DFT results

compound, symmetry, theory, result, experiment
Cs2ThTe3, C2/m, r2SCAN+rVV10 shifted to the HSE06 gap, refractive index at long wavelengths 2.36; electronic permittivity 5.55; refractive index at 589 nm 2.61; birefringence at long wavelengths 0.073; birefringence at 589 nm 0.133; Abbe number 5.7, -
orthorhombic PrScO3, -, r2SCAN shifted to the HSE06 gap, refractive index at long wavelengths 2.04; electronic permittivity 4.17; refractive index at 589 nm 2.08; birefringence at long wavelengths 0.045; birefringence at 589 nm 0.049; Abbe number 42, "PrScO3 (Pnma): refractive index = 2.2 (film, ellipsometry at 400 nm)"
LiSr3TaO6, R-3c, r2SCAN shifted to the HSE06 gap, refractive index at long wavelengths 1.89; electronic permittivity 3.59; refractive index at 589 nm 1.93; birefringence at long wavelengths 0.004; birefringence at 589 nm 0.005; Abbe number 38, -
Ba1 O6 Rh1 Sb1, P312, r2SCAN shifted to the HSE06 gap, refractive index at long wavelengths 2.30; electronic permittivity 5.31; refractive index at 589 nm 1.86; birefringence at long wavelengths 0.270; birefringence at 589 nm 0.747; onset of direct absorption at 1 per μm 1.73 eV, -
B2 Bi1 Li1 O6, R-3, r2SCAN shifted to the HSE06 gap, refractive index at long wavelengths 1.99; electronic permittivity 3.96; refractive index at 589 nm 2.07; birefringence at long wavelengths 0.205; birefringence at 589 nm 0.253; Abbe number 15, -
scheelite LuNbO4, -, r2SCAN shifted to the HSE06 gap, refractive index at long wavelengths 2.13; electronic permittivity 4.52; refractive index at 589 nm 2.17; birefringence at long wavelengths 0.093; birefringence at 589 nm 0.101; Abbe number 38, -
Cd1 K2 O6 Se2, R-3m, r2SCAN shifted to the HSE06 gap, refractive index at long wavelengths 1.77; electronic permittivity 3.14; refractive index at 589 nm 1.80; birefringence at long wavelengths 0.143; birefringence at 589 nm 0.155; Abbe number 40, -
C5H6BiCl4N, Cc, r2SCAN shifted to the HSE06 gap with spin–orbit coupling, refractive index at long wavelengths 1.90; electronic permittivity 3.61; refractive index at 589 nm 1.97; birefringence at long wavelengths 0.128; birefringence at 589 nm 0.139; Abbe number 17, -
C12H24Cl2CuN4O18Sr2, P-1, r2SCAN+rVV10 shifted to the HSE06 gap, refractive index at long wavelengths 1.63; electronic permittivity 2.67; refractive index at 589 nm 1.66; birefringence at long wavelengths 0.180; birefringence at 589 nm 0.195; Abbe number 35, -
Po1 S1 Se1, P21/m, r2SCAN+rVV10 shifted to the HSE06 gap, refractive index at long wavelengths 4.00; electronic permittivity 16.0; refractive index at 589 nm 5.49; birefringence at long wavelengths 0.451; birefringence at 589 nm 1.425; onset of direct absorption at 1 per μm 1.43 eV, -
Li1 N1 Np1 Se1, R-3m, r2SCAN shifted to the HSE06 gap, refractive index at long wavelengths 2.81; electronic permittivity 7.87; refractive index at 589 nm 3.53; birefringence at long wavelengths 0.232; birefringence at 589 nm 0.868; onset of direct absorption at 1 per μm 2.10 eV, -
N2 Pa1 Se1 Y1, I4mm, r2SCAN shifted to the HSE06 gap, refractive index at long wavelengths 2.86; electronic permittivity 8.15; refractive index at 589 nm 3.14; birefringence at long wavelengths 0.268; birefringence at 589 nm 0.354; onset of direct absorption at 1 per μm 2.68 eV, -
Au2 Cs2 K2 O1, C2/m, r2SCAN shifted to the HSE06 gap, refractive index at long wavelengths 2.07; electronic permittivity 4.29; refractive index at 589 nm 2.41; birefringence at long wavelengths 0.100; birefringence at 589 nm 0.207; onset of direct absorption at 1 per μm 2.16 eV, -
Cl6 K1 Sc1 V1, P-31c, r2SCAN+U+rVV10 shifted to the HSE06 gap, refractive index at long wavelengths 1.72; electronic permittivity 2.97; refractive index at 589 nm 1.76; birefringence at long wavelengths 0.033; birefringence at 589 nm 0.044; Abbe number 27, -
F6 Na1 Np1, Fm-3m, r2SCAN shifted to the HSE06 gap, refractive index at long wavelengths 1.41; electronic permittivity 1.99; refractive index at 589 nm 1.42; Abbe number 50; onset of direct absorption at 1 per μm 6.42 eV; calculated onset above band gap 2.92 eV, -
Na2SrCdF6, P21/c, r2SCAN shifted to the HSE06 gap, refractive index at long wavelengths 1.42; electronic permittivity 2.03; refractive index at 589 nm 1.43; birefringence at long wavelengths 0.008; birefringence at 589 nm 0.008; Abbe number 82, -
I1 K1 O8 V2, C2/m, r2SCAN shifted to the HSE06 gap, refractive index at long wavelengths 2.15; electronic permittivity 4.64; refractive index at 589 nm 2.32; birefringence at long wavelengths 0.118; birefringence at 589 nm 0.216; onset of direct absorption at 1 per μm 2.96 eV, -
Al2TiI2Br6, C2/m, r2SCAN+U+rVV10 shifted to the HSE06 gap, refractive index at long wavelengths 1.86; electronic permittivity 3.47; refractive index at 589 nm 1.91; birefringence at long wavelengths 0.120; birefringence at 589 nm 0.141; Abbe number 26, -
CaZn2(PO4)2, P-1, r2SCAN shifted to the HSE06 gap, refractive index at long wavelengths 1.63; electronic permittivity 2.67; refractive index at 589 nm 1.65; birefringence at long wavelengths 0.032; birefringence at 589 nm 0.033; Abbe number 71, -
K2Pd3US6, Fmmm, r2SCAN shifted to the HSE06 gap, refractive index at long wavelengths 2.55; electronic permittivity 6.52; refractive index at 589 nm 2.47; birefringence at long wavelengths 0.287; birefringence at 589 nm 0.079; onset of direct absorption at 1 per μm 1.76 eV, -
hexagonal LaPO4, -, r2SCAN shifted to the HSE06 gap, refractive index at long wavelengths 1.64; electronic permittivity 2.68; refractive index at 589 nm 1.65; birefringence at long wavelengths 0.047; birefringence at 589 nm 0.049; Abbe number 64, "LaPO4 (monazite, P21/c): refractive index = 1.785 (at 589 nm, least principal value)"
Ba2 Dy1 Np1 O6, C2/m, r2SCAN shifted to the HSE06 gap, refractive index at long wavelengths 1.97; electronic permittivity 3.88; refractive index at 589 nm 2.01; birefringence at long wavelengths 0.016; birefringence at 589 nm 0.018; Abbe number 38, -
Na2Mg2(C2O4)3·2H2O, P21/c, r2SCAN+rVV10 shifted to the HSE06 gap, refractive index at long wavelengths 1.55; electronic permittivity 2.39; refractive index at 589 nm 1.56; birefringence at long wavelengths 0.125; birefringence at 589 nm 0.132; Abbe number 53, -
Ce1 Co1 F6 Rb1, Imma, r2SCAN+U shifted to the HSE06 gap, refractive index at long wavelengths 1.48; electronic permittivity 2.18; refractive index at 589 nm 1.48; birefringence at long wavelengths 0.010; birefringence at 589 nm 0.010; Abbe number 86, -
Se, C2/m, r2SCAN+rVV10 shifted to the HSE06 gap, refractive index at long wavelengths 4.90; electronic permittivity 24.0; refractive index at 589 nm 3.81; birefringence at long wavelengths 2.703; birefringence at 589 nm 0.836; onset of direct absorption at 1 per μm 1.16 eV, "Se (amorphous): refractive index = 2.421 (at 10600 nm), electronic permittivity = 5.95 (square of refractive index); Se (trigonal, P3121): size of the birefringence = 1.04"
Ac1 N4 Pa1 Sr2, P2/m, r2SCAN shifted to the HSE06 gap, refractive index at long wavelengths 2.54; electronic permittivity 6.46; refractive index at 589 nm 2.86; birefringence at long wavelengths 0.185; birefringence at 589 nm 0.212; onset of direct absorption at 1 per μm 1.95 eV, -
Ba2UO5, C2/c, r2SCAN shifted to the HSE06 gap, refractive index at long wavelengths 1.94; electronic permittivity 3.74; refractive index at 589 nm 1.97; birefringence at long wavelengths 0.084; birefringence at 589 nm 0.084; Abbe number 33, -
TlAg3TiTe4, P-43m, r2SCAN shifted to the HSE06 gap with spin–orbit coupling, refractive index at long wavelengths 2.85; electronic permittivity 8.11; refractive index at 589 nm 3.63; onset of direct absorption at 1 per μm 2.08 eV; calculated onset above band gap 0.38 eV; onset of direct absorption at 10 per μm 2.32 eV, -
Cs2 F12 Hg3 Li1, R-3, r2SCAN shifted to the HSE06 gap, refractive index at long wavelengths 1.74; electronic permittivity 3.01; refractive index at 589 nm 1.85; birefringence at long wavelengths 0.129; birefringence at 589 nm 0.239; onset of direct absorption at 1 per μm 2.33 eV, -
La2 N2 S2 Zr1, I4/mmm, r2SCAN shifted to the HSE06 gap, refractive index at long wavelengths 2.76; electronic permittivity 7.60; refractive index at 589 nm 2.93; birefringence at long wavelengths 0.053; birefringence at 589 nm 0.137; onset of direct absorption at 1 per μm 1.67 eV, -
Ag2 Ca1 F8, I422, r2SCAN shifted to the HSE06 gap, refractive index at long wavelengths 1.71; electronic permittivity 2.92; refractive index at 589 nm 1.76; birefringence at long wavelengths 0.152; birefringence at 589 nm 0.173; Abbe number 19, -
H1 P1 S2, Pna21, r2SCAN+rVV10 shifted to the HSE06 gap, refractive index at long wavelengths 2.27; electronic permittivity 5.15; refractive index at 589 nm 2.38; birefringence at long wavelengths 0.222; birefringence at 589 nm 0.260; Abbe number 16, -